DFT results

Formula; Symmetry; System; Theory; Remark; Mean atomic volume [Å³ per atom]; measured
K2NaAlAs2; Ibam; -; GGA-PBE; -; 28.0; -
InAuO; P4/mmm; -; GGA-PBE; doubtful: it relaxed to a cell whose proportions differ from the given one's by over 8%; 18.4; -
NaLiNb2O6; R3; (0001)-plane biaxial strain: +1.2%; PET-MAD-S 1.6 (machine-learned potential); -; 11.6; -
LiCuTa2O6; R3; -; GGA-PBEsol; -; 10.7; -
ordered Sc0.8Ga0.2N; C2/m; -; r²SCAN+rVV10; -; 11.0; -
In4PAs2Sb; R3m; (0001)-plane biaxial strain: +1%; SevenNet-l3i5 (machine-learned potential); -; 30.9; -
CsCl-type CsI; Pm-3m; -; r²SCAN+D3(BJ); -; 47.7; volume 47.62 Å³/atom (diffraction)
full-Heusler MnCo2Si; -; -; GGA-PBE; -; 11.1; volume 11.09 Å³/atom (diffraction)
Cd2Bi2S4IBr; Cm; (001)-plane biaxial strain: +2.4%; GGA-PBEsol; -; 25.9; -
ordered Al0.5In0.5N; R-3m; -; GGA-PBE; -; 10.7; -
Co3Cu4; R-3m; (0001)-plane biaxial strain: +1%; GGA-PBEsol; -; 11.1; -
TaNbO5; P21/m; under 4 GPa; GGA-PBEsol; -; 13.6; -